First-principles data

formula & space group & theory & remark & computed energy gap [eV] & lab value \\
\hline
Cu3SF & I-4 & r2SCAN+rVV10 & - & 0.00 & - \\
NbTeF2 & Immm & r2SCAN+rVV10 & - & 0.38 & - \\
SiOS & I2$_1$2$_1$2$_1$, orthorhombic & HSE06 hybrid DFT & - & 4.64 & - \\
Cu2ZrRuO6 & P21 & r2SCAN meta-GGA & - & 0.49 & - \\
orthorhombic perovskite RhNdO$_3$ & - & HSE06 hybrid DFT & 4f levels left out & 2.27 & - \\
Al$_3$YSe$_6$ & P2, monoclinic & r2SCAN+rVV10 & - & 2.13 & - \\
Bi$_3$Cs$_4$O$_2$F$_{15}$ & Pmm2, orthorhombic & r2SCAN meta-GGA & - & 2.73 & - \\
RuY$_3$GdI$_5$ & P1, triclinic & HSE06 hybrid DFT & - & 0.51 & - \\
pseudobrookite-type trititanium pentoxide & - & HSE06 hybrid DFT & - & 1.50 & Ti3O5 (C2/m): band gap = 0.3 eV (single crystal, 295 K, onset of optical conductivity from polarized reflectivity) \\
PdCuO$_2$ & Pmna, orthorhombic & r2SCAN+U+rVV10 & - & 1.36 & - \\
Ti$_2$HfO$_6$ & Pca2$_1$, orthorhombic & r2SCAN meta-GGA & - & 3.24 & - \\
ScB$_3$S$_6$ & P321, trigonal & r2SCAN+rVV10 & - & 2.46 & - \\